NbWTi2Si4 [#25] / r2SCAN / a: 3.276 Å / cell length b: 7.828 Å / length of lattice vector c: 4.670 Å / ρ_calc: 6.723 g/cm3 / mean nearest-neighbor separation: 2.596 Å / average distance between Nb and its 12 nearest neighbours: 2.824 Å
TaBiSe4, two-dimensional (2D) nanosheet / PBEsol / a: 3.573 Å / cell length b: 6.764 Å / mean nearest-neighbor separation: 2.627 Å / vertical height h between the lowest and highest atoms: 3.450 Å / average distance between Bi and its 6 nearest neighbours: 2.921 Å
InGaAsSb [P3m1] / PBE / a: 4.366 Å / length of lattice vector c: 7.245 Å / ρ_calc: 5.292 g/cm3 / mean nearest-neighbor separation: 2.652 Å / separation of the closest pair of atoms: 2.622 Å
CrB-type YbSi / PBEsol / a: 4.426 Å / cell length b: 10.53 Å / length of lattice vector c: 3.834 Å / ρ_calc: 7.479 g/cm3 / mean nearest-neighbor separation: 2.717 Å / separation of the closest pair of atoms: 2.415 Å [expt.: a = 4.19, c = 3.77 Å (on the paper's own axes), density = 8.169 g/cm³ (X-ray)]
Ga2AlAs3 [Imm2], Te substituting for As (next to 2 Al and 2 Ga), 1 in 15 / PBE / a: 4.119 Å / cell length b: 12.31 Å / length of lattice vector c: 5.805 Å / average bond length at the dopant site (4 nearest neighbors): 2.735 Å / relative change in mean atomic volume: 2.892 %
TiFe2PbO6 [#146] / PBEsol / a: 5.256 Å / length of lattice vector c: 14.03 Å
LaSO [#64] / PBEsol / a: 13.16 Å / cell length b: 5.873 Å / length of lattice vector c: 5.869 Å [expt.: a = 13.215, b = 5.943, c = 5.938 Å (diffraction, on the paper's own axes)]
Al2NP [#156], Ga replacing Al (GaAl) (3-fold site), 1 out of 18 / PBE / a: 3.494 Å / length of lattice vector c: 5.799 Å / average bond length at the dopant site (3 nearest neighbors): 2.174 Å / relative change in mean atomic volume: 0.525 %